r2SCAN+rVV10 gives the (101) surface of Na3Cd2In9 (Immm) a surface energy of 0.64 J/m². LDA against the same mixture relaxed again gives monoclinic CaFe3Al9 (C2/m) (compare: mixture) an energy in LDA above the mixture of its competing phases of 25 meV per atom. r2SCAN meta-GGA gives cubic Nb2MoOs (Fm-3m) a volume of 16.3 Å³ per atom. Boltzmann equation in the hybrid HSE06 predicts that cubic Cd4OSe3 (P-43m) has a share of the lattice thermal conductivity that is tunnelling between modes at 300 K by the Boltzmann equation in HSE06 of 3.19 %, a ratio of the best direction's lattice thermal conductivity to the worst's at 300 K by the Boltzmann equation in HSE06 of 1.00, a lattice thermal conductivity in its worst direction at 300 K by the Boltzmann equation in HSE06 of 3.35 W/(m K), a mean width of the phonons, as a share of their frequency, at 300 K by the Boltzmann equation in HSE06 of 2.51 %, a mean lattice thermal conductivity at 300 K by the Boltzmann equation in HSE06 of 3.35 W/(m K) and a mean lattice thermal conductivity in HSE06 at 300 K in grains of 20 nm of 1.23 W/(m K). r2SCAN meta-GGA gives a (111) slab of elpasolite K2LiInF6 (remark: perhaps lowered by a distortion) a surface energy of 0.93 J/m². r2SCAN meta-GGA gives a (103) slab of orthorhombic Hf8Ni4N (Imma) (without spin polarization) a surface energy of 2.29 J/m². rev-vdW-DF2 gives LiNO3 (R-3c) a formation energy of -1.09 eV per atom. In the lab, it shows a formation enthalpy of -482.9 kJ/mol, or -1.001 eV/atom (298.15 K, National Bureau of Standards evaluation of thermochemical measurements). PBEsol, at 300 K with vibrations gives fergusonite LaNbO4 (C2/c) a volume at 300 K with vibrations by PBEsol of 13.77 Å³ per atom. Measurements on it find a volume of 13.85 Å³/atom (diffraction). r2SCAN+rVV10 gives orthorhombic Y3SiTe2 (Immm) a density of 5.48 g/cm³, an energy above competing phases of 20 meV/atom, a cohesive energy of 5.25 eV/atom and a states at Fermi level of 0.33 per eV per atom. r2SCAN+rVV10 predicts that pyrochlore Mn2In2O7 has a largest atomic moment of 2.54 μB, a magnetisation of 0.61 T and a lead of parallel spins over the best other order of 9 meV per magnetic atom. a calculation of effective masses (r2SCAN on HSE06's structure, without spin-orbit coupling) gives orthorhombic KTlBr4 (Pnna) a density-of-states mass of the electrons of 0.59 mₑ, a density-of-states mass of the holes of 6.86 mₑ, a mean hole mass of 7.87 mₑ, an electrons' least distance to the next band, among the states near their edge of 0.15 eV, an electron mass in the lightest direction of 0.53 mₑ and an electron mass in the heaviest direction of 0.68 mₑ. r2SCAN+rVV10 gives a (120) slab of orthorhombic Cu2CdSiS4 (Pmn21) a surface energy of 0.46 J/m². r2SCAN+rVV10 gives orthorhombic CuSnIrS4 (Imma) a lattice thermal conductivity along a at 300 K by the Boltzmann equation in r2SCAN of 9.04 W/(m K), a lattice thermal conductivity along b at 300 K by the Boltzmann equation in r2SCAN of 10.67 W/(m K), a lattice thermal conductivity along c at 300 K by the Boltzmann equation in r2SCAN of 9.18 W/(m K), a free path beyond which half of the heat is carried at 300 K by the Boltzmann equation in r2SCAN of 110.4 nm, a mean lattice thermal conductivity with one isotope of each element at 300 K by the Boltzmann equation in r2SCAN of 9.79 W/(m K) and a share of the heat-carrying phonons' scattering that is by four-phonon collisions at 300 K by the Boltzmann equation in r2SCAN of 11.1 %. r2SCAN meta-GGA predicts that orthorhombic Sr2Au5Zn5 (Cmmm) has a bulk modulus of 86 GPa. r2SCAN meta-GGA predicts that the (101) surface of Ca2LaFe2GaO8 (Pm) (remark: may be polar) has a surface energy of 1.34 J/m². G₀W₀@HSE06 with spin-orbit coupling gives IrGeAs (Pmn21) an inversion energy by G0W0 (negative if inverted) of 1.00 eV. r2SCAN+rVV10 gives monoclinic Na4SnO3 (Cc) a volume of 16.3 Å³ per atom. r2SCAN+rVV10 predicts that cubic Sc2RhIn (Fm-3m) has a bulk modulus of 111 GPa. r2SCAN meta-GGA gives Y4BS3 (Cmmm) a shear modulus of 64 GPa and a Young's modulus of 155 GPa. r2SCAN+rVV10 predicts that monoclinic K2Bi8Se13 (C2/m) has a formation energy of -0.61 eV per atom. strained cells' levels (r2SCAN, without spin-orbit coupling) gives tetragonal Na5CuI4 (I4/mmm) (temperature: 300, bands: hse06, carriers: holes, doping: 19) a holes' deformation potential of 0.7 eV. r2SCAN meta-GGA gives Zn3TeSe2 (Cc) a lattice thermal conductivity along a at 300 K by the Boltzmann equation in r2SCAN of 11.31 W/(m K), a lattice thermal conductivity along b at 300 K by the Boltzmann equation in r2SCAN of 10.04 W/(m K), a lattice thermal conductivity along c at 300 K by the Boltzmann equation in r2SCAN of 11.28 W/(m K), a free path beyond which half of the heat is carried at 300 K by the Boltzmann equation in r2SCAN of 134.2 nm, a mean lattice thermal conductivity with one isotope of each element at 300 K by the Boltzmann equation in r2SCAN of 11.21 W/(m K) and a share of the heat-carrying phonons' scattering that is by four-phonon collisions at 300 K by the Boltzmann equation in r2SCAN of 14.4 %. HSE06 hybrid DFT gives O3-type NaCrS2 (remark: without scattering by spins) a lattice thermal conductivity along a at 300 K by the Boltzmann equation in HSE06 of 11.64 W/(m K), a lattice thermal conductivity along b at 300 K by the Boltzmann equation in HSE06 of 11.64 W/(m K), a lattice thermal conductivity along c at 300 K by the Boltzmann equation in HSE06 of 3.53 W/(m K), a mean lattice thermal conductivity with one isotope of each element at 300 K by the Boltzmann equation in HSE06 of 9.02 W/(m K) and a lattice thermal conductivity in its best direction at 300 K by the Boltzmann equation in HSE06 of 11.64 W/(m K). r2SCAN meta-GGA predicts that a (10-1) slab of monoclinic Pd5Te6 (C2/m) has a surface energy of 0.36 J/m².